Simulation summary

Task: estimate the r²SCAN result for orthorhombic V6Mo5Pd in Immm.
Answer: mean Bader basin volume (V) 10.6 Å³, mean Bader basin volume (Mo) 17.6 Å³ and mean Bader basin volume (Pd) 18.9 Å³

Q: What does r2SCAN+rVV10 give for hexagonal ordered In0.25Ga0.75Te in P63mc?
A: The energy above hull is 17 meV/atom, the cohesive energy is 3.12 eV/atom, the density is 5.47 g/cm³ and the formation energy with spin-orbit coupling is -0.398 eV/atom.

Q: What does r²SCAN give for hexagonal Ba5Ga5Bi in P-6m2?
A: The band centre from the Fermi level (filled shells, Bi 6s) is -10.68 eV, the electrons per atom (filled shells, Bi 6p) is 4.8 and the band centre from the Fermi level (filled shells, Bi 6p) is -2.25 eV.

Task: estimate the r²SCAN result for hexagonal Sc4AlC2Sb in P-6m2.
Answer: elastic constant (C11) 195 GPa, elastic constant (C12) 63.4 GPa, elastic constant (C13) 43.3 GPa, elastic constant (C33) 204 GPa and elastic constant (C44) 59.0 GPa

Q: What does r²SCAN give for orthorhombic MgCu2Ge in Cmcm?
A: The reflectance (450 nm) is 51 %, the reflectance (550 nm) is 62 %, the reflectance (633 nm) is 63 % and the reflectance (650 nm) is 63 %.

Task: estimate the r²SCAN result for rhombohedral YMg2Pd4Sn in R-3m.
Answer: wavelength (dip in reflectance) 530 nm and reflectance (dip in reflectance) 44 %

Task: estimate the r²SCAN result for Sc2HfRu2 in Cmmm.
Answer: wavelength (dip in reflectance) 460 nm and reflectance (dip in reflectance) 41 %

Q: What does HSE06 give for tetragonal VMoO5 in P4/n?
A: The sizes of the largest moments within atomic spheres (V) is 0.69 μB and the sizes of the largest moments within atomic spheres (O) is 0.10 μB.
Measurements on it find an ordered moment of 0.41 μB (for V, 2 K, neutron powder diffraction).

Task: estimate the r²SCAN result for rhombohedral Ba2Sr3Al9 in R-3m.
Answer: field gradient Vzz (Ba) 2.24 ×10²¹ V/m², field gradient's asymmetry (Ba) 0.00, quadrupole coupling size (Ba) 12.8 MHz and highest NQR line (Ba) 6.40 MHz

Q: What does r²SCAN give for orthorhombic V6AuAl5 in Immm?
A: The states at Fermi level with spin-orbit coupling is 0.26 per eV per atom.

Q: What does r²SCAN give for monoclinic Rh2SnBi in P21/c?
A: The electrons per atom (filled shells, Rh 4d) is 8.5, the band centre from the Fermi level (filled shells, Rh 4d) is -2.44 eV, the electrons per atom (filled shells, Sn 5s) is 1.4, the band centre from the Fermi level (filled shells, Sn 5s) is -7.75 eV, the electrons per atom (filled shells, Sn 5p) is 2.5 and the band centre from the Fermi level (filled shells, Sn 5p) is -3.34 eV.

Q: What does r²SCAN give for orthorhombic Co2In2Ga in Immm?
A: The interband ε2 (0.5 eV) is 15, the interband ε2 (0.75 eV) is 17, the interband ε2 (1 eV) is 20, the interband ε2 (1.25 eV) is 21, the interband ε2 (1.5 eV) is 18 and the interband ε2 (2 eV) is 19.

Q: What does r²SCAN give for tetragonal FeAu in P4/mmm?
A: The resistivity times mean free path along worst axis is 10.4 ×10⁻¹⁶ Ω m² and the spin polarisation of current is 55 %.

Task: estimate the r²SCAN result for tetragonal CuAs2O4 in P42/mbc.
Answer: mean Bader charge (Cu) 1.25 e, mean Bader charge (As) 1.80 e and mean Bader charge (O) -1.21 e

Task: estimate the r2SCAN+rVV10 shifted to the HSE06 gap result for Cs2AgLaI6 in P-3m1.
Answer: onset of direct absorption at 1 per μm 3.51 eV, calculated onset above band gap 0.15 eV, onset of direct absorption at 10 per μm 3.82 eV, direct absorption at 589 nm 0.00 per μm and efficiency of an ideal solar cell 0.5 μm thick by direct absorption 1.2 %

Task: estimate the r2SCAN shifted to the HSE06 gap result for monoclinic CaEu(CN2)Cl2 in Cm.
Answer: onset of direct absorption at 1 per μm 3.47 eV, calculated onset above band gap 0.08 eV, onset of direct absorption at 10 per μm 3.56 eV, direct absorption at 589 nm 0.00 per μm and efficiency of an ideal solar cell 0.5 μm thick by direct absorption 1.4 %

Task: estimate the r²SCAN result for monoclinic Sc2Se2S in C2/m.
Answer: electron mass (at 18° from a) 0.60 m_e, electron mass (along b) 1.1 m_e and electron mass (at 18° from the normal to the ab plane) 2.1 m_e

Q: What does r²SCAN give for tetragonal Y2CuAu4Ga3 in P-4m2?
A: The states at Fermi level with spin-orbit coupling is 0.52 per eV per atom.

Task: estimate the r2SCAN+rVV10 result for monoclinic SnTeS4 in P2/m.
Answer: mean Bader charge (Sn) 1.67 e, mean Bader charge (Te) 1.25 e and mean Bader charge (S) -0.73 e

Task: estimate the r²SCAN result for tetragonal La2IrAgAu in P4/nmm.
Answer: volume 25.2 Å³ per atom

Q: What does r²SCAN give for tetragonal Ti6FeZn in I4/mmm?
A: The magnetisation is 0.051 T and the spin polarisation at Fermi level is -11 %.

Task: estimate the r²SCAN result for YCrS3 in Pnma.
Answer: shear modulus 51.7 GPa, Young's modulus 131 GPa, Poisson ratio 0.26, density 4.33 g/cm³, hydrostatic bulk modulus 88.6 GPa and universal anisotropy index 1.1

Q: What does r²SCAN give for the 119Sn Mössbauer spectrum of Ca2Au2Sn in C2/c?
A: The isomer shift against CaSnO3 or SnO2 (Sn) is 1.81 mm/s, the quadrupole splitting (Sn) is -0.36 mm/s, the field gradient Vzz (Sn) is 4.34 ×10²¹ V/m² and the field gradient's asymmetry (Sn) is 0.03.

Q: What does r2SCAN+rVV10 give for triclinic C15H11NO2S in P-1?
A: The nearest neighbours (C–H) is 1.08 Å, the nearest neighbours (C–O) is 1.21 Å, the nearest neighbours (C–C) is 1.38 Å, the nearest neighbours (C–N) is 1.41 Å and the nearest neighbours (N–S) is 1.71 Å.